{"formula": "rhombohedral GaInAsBi", "sg": "R3m", "case": "keeping the GaInAsSb lattice", "xc": "GGA-PBE", "lowest ω_opt(Γ) (< 0 if imaginary) [cm⁻¹]": 31.05}
{"formula": "K3Cu3As2", "sg": "R-3m", "case": "+3% biaxial strain in the (0001) plane", "xc": "r²SCAN", "reciprocal of the direction-averaged inverse hole effective mass [m_e]": 0.875, "E(ε) − E(0) [meV per atom]": 5.201, "direction-averaged in-plane stress σ_ip (positive for tension) [GPa]": 1.153}
{"formula": "tetragonal HfO₂ (hafnia)", "sg": "P4₂/nmc", "case": "uniaxial strain ε = +2% along [001]", "xc": "GGA-PBEsol", "mean transverse strain ε_trans [%]": -0.207}
{"formula": "rhombohedral Cu₃Co₂", "sg": "R-3m", "xc": "EAM (force field)", "average volume per atom [A^3/atom]": 11.5}
{"formula": "rhombohedral Al₂CoB₆", "sg": "R-3m", "xc": "GGA-PBE", "average volume per atom [A^3/atom]": 8.3}
{"formula": "CuPt-ordered GaInP₂", "sg": "R3m", "case": "keeping the InAlP₂ lattice", "experiment": "GaInP2 (partially ordered, R3m): electron mass = 0.08 m_e (film, from linear shift of interface free-electron to acceptor line in GaAs/GaInP2 heterostructure, magneto-photoluminescence)", "xc": "GGA-PBEsol", "electron effective mass [m_e]": 0.08}
{"formula": "tetragonal Ti₂ZrN₃", "sg": "I4/mmm", "xc": "LDA", "average volume per atom [A^3/atom]": 10.1}
{"formula": "3R-gallium(II) selenide", "case": "biaxially strained by +2.4% in the (0001) plane", "experiment": "unstrained GaSe (P63/mmc): volume = 24.13 Å³/atom (diffraction)", "xc": "r2SCAN+D3(BJ)", "average volume per atom [A^3/atom]": 25.2}
{"formula": "orthorhombic GeSiO₄", "sg": "Cmmm", "xc": "GGA-PBEsol", "remark": "doubtful: it includes the strain energy of another functional's geometry", "enthalpy of formation [eV per atom]": -2.22}
{"formula": "trigonal NiCo₂Mo₂Si₄", "sg": "P3m1", "case": "biaxially strained by +3% in the (0001) plane", "xc": "PET-MAD-S 1.6 (machine-learned potential)", "E(ε) − E(0) [meV per atom]": 24.88, "direction-averaged in-plane stress σ_ip (positive for tension) [GPa]": 9.418}
{"formula": "CoFe", "sg": "Cmmm", "xc": "GGA-PBEsol", "enthalpy of formation [eV per atom]": 0.00}
{"formula": "hexagonal InBN₂", "sg": "P-6m2", "xc": "rev-vdW-DF2", "remark": "doubtful", "c-axis lattice parameter [angstrom]": 7.428}
{"formula": "rhombohedral HfZr₄N₅", "sg": "R-3m", "xc": "GGA-PBEsol", "mean density of states in a window of roughly ±0.2 eV centred on E_F [states/eV per atom]": 0.316}
{"formula": "CuAu-ordered InGaSb2", "sg": "P-4m2", "xc": "PBE+D3(BJ)", "remark": "without LO-TO splitting", "highest optical phonon frequency at Γ [cm⁻¹]": 202}
{"formula": "orthorhombic VInSr₂S₆", "sg": "Pmm2", "xc": "HSE", "computed direct band gap [eV]": 1.143}
{"formula": "Pb2SnTiO6", "sg": "Amm2", "case": "-0.5% biaxial strain in the (001) plane", "xc": "GGA-PBEsol", "E(ε) − E(0) [meV per atom]": 0.435, "direction-averaged in-plane stress σ_ip (positive for tension) [GPa]": -0.980}
{"formula": "rhombohedral Al₂Cu₂Ni", "sg": "R3m", "xc": "SevenNet-l3i5 (machine-learned potential)", "lowest ω_opt(Γ) (< 0 if imaginary) [cm⁻¹]": 69.63}
{"formula": "rhombohedral TiLa₂SnO₆", "sg": "R-3", "case": "keeping the ZnLa₂TiO₆ lattice", "xc": "GGA-PBE", "computed VBM–CBM gap [eV]": 0.18}
{"formula": "tetragonal InLiCs₂Cl₆", "sg": "P4/mmm", "case": "biaxially strained by +0.8% in the (001) plane", "xc": "GGA-PBEsol", "out-of-plane strain ε_⊥ for the (001) orientation [%]": -0.718}
{"formula": "rhombohedral Ta₂Li₁₆N₈O", "sg": "R-3", "case": "biaxially strained by -1.5% in the (0001) plane", "xc": "GGA-PBE", "out-of-plane strain ε_⊥ for the (0001) orientation [%]": 1.415}
{"formula": "cubic Al₂Ca", "sg": "Fd-3m", "case": "keeping the CaPd₂ lattice", "xc": "revTPSS", "mean density of states in a window of roughly ±0.2 eV centred on E_F [states/eV per atom]": 0.445}
{"formula": "TaTi2PdSi4", "sg": "Pmmm", "case": "at 10 GPa", "xc": "GGA-PBEsol", "computed VBM–CBM gap [eV]": 0.00}
{"formula": "gamma-cuprous chloride", "experiment": "band gap = 3.4 eV (4 K)", "xc": "GW (G0W0@PBE)", "computed VBM–CBM gap [eV]": 1.60}
{"formula": "trigonal Zn₂SSe", "sg": "P3m1", "xc": "GGA-PBEsol", "average volume per atom [A^3/atom]": 20.8}
{"formula": "hexagonal AlInS₃", "sg": "P6₃/mmc", "xc": "GGA-PBE", "electron effective mass [m_e]": 0.14}
{"formula": "rhombohedral potassium niobium oxide", "sg": "R3m", "experiment": "KNbO3 (orthorhombic perovskite, Amm2): formation enthalpy = -1336 kJ/mol, or -2.769 eV/atom (powder, 298 K, oxide melt solution calorimetry with thermochemical cycle)", "xc": "GGA-PBE", "enthalpy of formation [eV per atom]": -2.62}
{"formula": "In3GaN4", "sg": "C2/m", "case": "-1.6% biaxial strain in the (001) plane", "xc": "PET-MAD-S 1.6 (machine-learned potential)", "average volume per atom [A^3/atom]": 11.6}
{"formula": "monoclinic Al₅Ga₃N₈", "sg": "Cm", "xc": "GGA-PBEsol", "min. Al–1NN distance [angstrom]": 1.883, "longest center-to-vertex distance in the Al coordination polyhedron [angstrom]": 1.909}
{"formula": "alpha-NaFeO2-type HfSrN₂", "xc": "LDA", "average volume per atom [A^3/atom]": 13.7}
{"formula": "rhombohedral InPb", "sg": "R-3m", "xc": "GGA-PBEsol", "average volume per atom [A^3/atom]": 27.8}
{"formula": "rhombohedral Sn₃S₂Se₄", "sg": "R3", "xc": "PET-MAD-S 1.6+D3(BJ) (machine-learned potential)", "remark": "without LO-TO splitting", "highest optical phonon frequency at Γ [cm⁻¹]": 311}
{"formula": "rhombohedral ZnCdLi₂P₂", "sg": "R3m", "case": "uniaxial strain ε = -1.5% along [1-100]", "xc": "PBE+D3", "reciprocal of the direction-averaged inverse hole effective mass [m_e]": 0.200}